Computed values

CaIn2O4 [Fd-3m] | BEEF-vdW | ΔE_f -2.06 eV/atom
Ba2IrHgN [P4/mmm, #123] | HSE | calculated band gap 0.00 eV
NiPtIr6 [P4/nmm, #129] | SevenNet-0 (machine-learned potential) | elastic tensor component C44 86.16 GPa | ν (Hill average) 0.401 | polycrystalline longitudinal sound velocity 4.393 km/s | transverse acoustic velocity v_T in polycrystalline form 1.786 km/s | Debye temperature (elastic) 248.1 K
PdSe2 [Pa-3] | optB88-vdW (remark: doubtful: it includes the strain energy of another functional's geometry) | ΔE_f -0.24 eV/atom
CuAsSe4 [C2/m], +5.4% shear strain between [100] and [010] | r²SCAN | near-Fermi-level density of states (DOS, window half-width ≈ 0.2 eV) 0.502 states/eV per atom
ordered K2CuP0.5Sb0.5 [Amm2, #38] | TASK | electron effective mass 0.50 m0
C10H12N2 [Cc], at 0.5 GPa | r2SCAN+D3(BJ) | cell volume per atom 8.3 A^3/atom [experiment: C10H12N2 (Cc) at ambient pressure: volume 8.86 Å³/atom (100 K, diffraction)]
ordered Ga0.625Al0.375Te0.125Se0.875 [P3m1, #156], at a pressure of 3 GPa | PET-OMAD-S+D3(BJ) (machine-learned potential) | cell volume per atom 22.1 A^3/atom